MACE-MPA-0 (machine-learned potential) gives SrCu2O3 in Pmmn (remark: without LO-TO splitting) a top optical phonon of 563 cm⁻¹.
PET-OMat-S (machine-learned potential) predicts that PrIrSi in P4/nmm, no. 129 has a bulk modulus of 70 GPa.
r2SCAN predicts that TaGe2 in I4/mcm, no. 140 has a volume of 18 Å³ per atom. As measured, TaGe2 (P6222) has a volume of 15.79 Å³/atom (diffraction).
HISS gives Ti3Ir2CoAl3 in P-62m a lowest optical phonon at the zone centre (negative if imaginary) of 104.5 cm⁻¹.
MS-B86bl predicts that Ag2InGaO4 in P-3m1, no. 164 has a calculated smallest direct gap of 1.331 eV.
r2SCAN gives In4GaAl3As8 in P-4m2 a lowest optical phonon at the zone centre (negative if imaginary) of 37.78 cm⁻¹, a mean lattice thermal conductivity at 300 K of 19.24 W/(m K), a lattice thermal conductivity across the c axis at 300 K of 22.23 W/(m K), a lattice thermal conductivity along the c axis at 300 K of 13.26 W/(m K) and a mean lattice thermal conductivity at 300 K with a single isotope of each element of 19.30 W/(m K).
PBEsol predicts that AgBGeO4 in I-4, no. 82 has a volume of 12 Å³ per atom.
HSE06 predicts that Ca3SiO in Imma, no. 74 has a calculated band gap of 0.6 eV. As measured, it has a band gap of 0.87 eV (powder, diffuse reflectance).
r2SCAN predicts that NbMnRuIr in F-43m (+1% biaxial strain in the (111) plane) has a lattice constant a of 6.248 Å, a density of 12.01 g/cm³, a mean distance to the nearest neighbour of 2.673 Å, a shortest distance from Ir to its first shell of neighbours of 2.676 Å, a longest distance from Ir to its first shell of neighbours of 2.715 Å and a strain normal to the (111) plane of -0.699 %.
HSE06 predicts that MgZn2S3 in P3m1, no. 156 (lattice fixed to that of MgCd2S3) has a lowest optical phonon at the zone centre (negative if imaginary) of 42.40 cm⁻¹.
PBEsol gives Sr3CuAg2As3 in R32, no. 155 (-3% biaxial strain in (10-10), no Poisson relaxation) a lowest optical phonon at the zone centre (negative if imaginary) of 70.00 cm⁻¹.
LDA gives Sc3WZn2 in P4/mmm, no. 123 a density of states within about 0.4 eV of the Fermi level of 1.128 states/eV per atom.